First-principles data

Compound  Space group  System  Theory  Remark  Result  experiment
TaTiRu2Co2  Imm2  -3% biaxial strain in the (010) plane  PBEsol  -  V/N 13.1 A^3/atom  -
corundum-type Ti2O3  R-3c  -  r²SCAN  -  crystallographic density Dx 4.601 g/cm³; average nearest-neighbour interatomic distance 2.015 Å; cell parameter a 5.103 Å; c-axis length 13.80 Å; ⟨d⟩ from the Ti site to its 3 NNs 2.015 Å  density 4486 kg/m³, or 4.486 g/cm³ (corundum type), a = 5.16, c = 13.57 Å
Ga2PAs  P-4m2  +0.5% biaxial strain in the (100) plane  MACE-MPA-0 (machine-learned potential)  -  total energy per atom referenced to zero strain 0.494 meV/atom; average in-plane stress (tensile positive) 0.711 GPa  -
CoNiCuAl3  Amm2  -  r²SCAN  -  V/N 11.9 A^3/atom  -
TaWO4  P-421m  -1.5% axial strain in the [100] direction  r²SCAN  -  c-axis length 5.707 Å; crystallographic density Dx 10.32 g/cm³; average nearest-neighbour interatomic distance 1.992 Å; distance from oxygen to the closest atom in its first coordination shell 1.939 Å; maximum first-shell bond length around oxygen 2.105 Å; average Poisson strain 0.608 %  -
In2AlAsSb2  I-4m2  -  PBEsol  -  isotropic shear modulus μ (Hill approximation) 24.87 GPa; modulus of elasticity (Hill average) 63.97 GPa; elastic stiffness coefficient c11 87.90 GPa; elastic stiffness coefficient c12 23.50 GPa; elastic stiffness coefficient c13 38.50 GPa; elastic stiffness coefficient c33 72.40 GPa  -
IrSi (iridium monosilicide)  P213  -  r²SCAN  -  V/N 13.3 A^3/atom  IrSi (Pnma): volume 13.99 Å³/atom (diffraction)
W4S3Se5  P3m1  -  r²SCAN  doubtful: it includes the strain energy of another functional's geometry  E_form -0.69 eV/atom  -
Mo2S3Se  Pmm2  -  r²SCAN+rVV10  -  reciprocal of the direction-averaged inverse hole effective mass 0.731 m_e  -
Fe3CoMnNi  P4mm  at the lattice parameters of Fe3CoPtNi  LDA  -  DOS near EF (about ±0.2 eV) 1.545 states/eV per atom; DOS spin polarization near EF -15.78 %; largest atomic spin magnetic moment 2.615 μB  -
Zr3Mo2N5  R-3m  at 6 GPa  WC  -  DOS near EF (about ±0.2 eV) 0.478 states/eV per atom  -
BiSbSeTe2  -  2D slab, both in-plane lattice constants changed by +4%  PBE  without LO-TO splitting  highest-frequency Γ mode without LO–TO splitting 156 cm^-1  -